rSCAN run on molybdenum phosphide (#187) finished: average volume per atom = 14.4 A^3/atom [expt.: volume = 14.35 Å³/atom (diffraction)]
DFT (PBE) run on cubic potassium hexachlorostannate (#225) finished: average volume per atom = 29.8 A^3/atom [expt.: volume = 27.64 Å³/atom (diffraction)]
DFT (PBEsol) run on Sc3C2I (P-3m1) finished: average volume per atom = 16.5 A^3/atom
DFT (PBE) run on SnRbCsI6 (#216), uniaxial strain ε = +1.5% along [111] finished: average volume per atom = 49.0 A^3/atom
r2SCAN meta-GGA run on NbSr2LaO6 (#123) finished: average volume per atom = 16.1 A^3/atom
SevenNet-l3i5 (machine-learned potential) run on FeAsO3 (#160) (remark: not the ground state) finished: average volume per atom = 13.5 A^3/atom
DFT (PBE) run on PdIr (R-3m), -2.4% biaxial strain in the (0001) plane finished: average volume per atom = 14.3 A^3/atom
DFT (PBE) run on tantalum pentoxide (#65), +1.6% isotropic strain within the (001) plane finished: average volume per atom = 14.6 A^3/atom [expt.: unstrained Ta2O5 (Pmmm): volume = 12.73 Å³/atom (diffraction)]
DFT-LDA run on zinc-blende gallium nitride, +2.4% isotropic strain within the (001) plane finished: average volume per atom = 11.4 A^3/atom [expt.: unstrained GaN (P63mc): volume = 11.52 Å³/atom (diffraction)]
DFT (PBE) run on SnAg3Pt3Sb (#25) finished: average volume per atom = 18.2 A^3/atom
DFT (PBEsol) run on elpasolite cesium sodium yttrium chloride finished: average volume per atom = 30.2 A^3/atom [expt.: volume = 30.97 Å³/atom (diffraction)]
PET-OMat-S (machine-learned potential) run on Zn2SSe (#115), +1.5% isotropic strain within the (001) plane finished: average volume per atom = 22.2 A^3/atom
PBE+U run on cuprite (cuprous oxide), uniaxial strain ε = -1.5% along [111] finished: average volume per atom = 13.8 A^3/atom [expt.: unstrained Cu2O (Pn-3m): volume = 12.97 Å³/atom (diffraction)]
PET-MAD-S 1.6 (machine-learned potential) run on Cd3SeTe2 (#44), +0.75% isotropic strain within the (010) plane finished: average volume per atom = 33.3 A^3/atom
PBE+D3(BJ) run on In7AlP8 (#187) finished: average volume per atom = 27.7 A^3/atom
PBE+D3(BJ) run on CdHgSeTe (#25) finished: average volume per atom = 32.1 A^3/atom
PBEsol+D3(BJ) run on AgSrSeH (#129) finished: average volume per atom = 17.9 A^3/atom
r2SCAN meta-GGA run on Si8C5Ge3 (#8), uniaxial strain ε = +2.4% along [001] finished: average volume per atom = 13.8 A^3/atom
EAM (force field) run on CuNiPt2 (#187) finished: average volume per atom = 12.6 A^3/atom
DFT (PBEsol) run on MnKSb (#129) finished: average volume per atom = 27.3 A^3/atom [expt.: volume = 29.00 Å³/atom (diffraction)]
CHGNet 0.3.0 (machine-learned potential) run on SnSiO4 (#65) finished: average volume per atom = 10.2 A^3/atom
MACE-MPA-0 (machine-learned potential) run on GeSiN2O (#4) finished: average volume per atom = 13.2 A^3/atom
DFT (PBE) run on In2SbBi (P21/m) finished: average volume per atom = 31.1 A^3/atom
MEAM (force field) run on hcp Pd (P63/mmc) finished: average volume per atom = 14.7 A^3/atom [expt.: Pd (Fm-3m): volume = 14.75 Å³/atom (diffraction)]
DFT (PBEsol) run on RuNb (#166) finished: average volume per atom = 15.4 A^3/atom [expt.: RuNb (P4/mmm): volume = 15.88 Å³/atom (diffraction)]
DFT (PBE) run on LaAgKCsCl6 (#216) finished: average volume per atom = 33.5 A^3/atom
DFT (PBE) run on VCdSrO4 (#107) finished: average volume per atom = 12.7 A^3/atom
PET-OMat-S (machine-learned potential) run on Co2CaO4 (#62) finished: average volume per atom = 9.6 A^3/atom
DFT (PBE) run on MoWO6 (#35), uniaxial strain ε = +1.5% along [001] finished: average volume per atom = 14.5 A^3/atom
PET-MAD-S 1.6 (machine-learned potential) run on copper(II) sulfide (#131) finished: average volume per atom = 17.7 A^3/atom [expt.: CuS (P63/mmc): volume = 16.82 Å³/atom (55 K, diffraction)]
DFT (PBEsol) run on MoW2Si6 (#21), -0.8% isotropic strain within the (100) plane finished: average volume per atom = 13.1 A^3/atom
MACE-MPA-0 (machine-learned potential) run on ZrSi2O6 (#21) finished: average volume per atom = 17.5 A^3/atom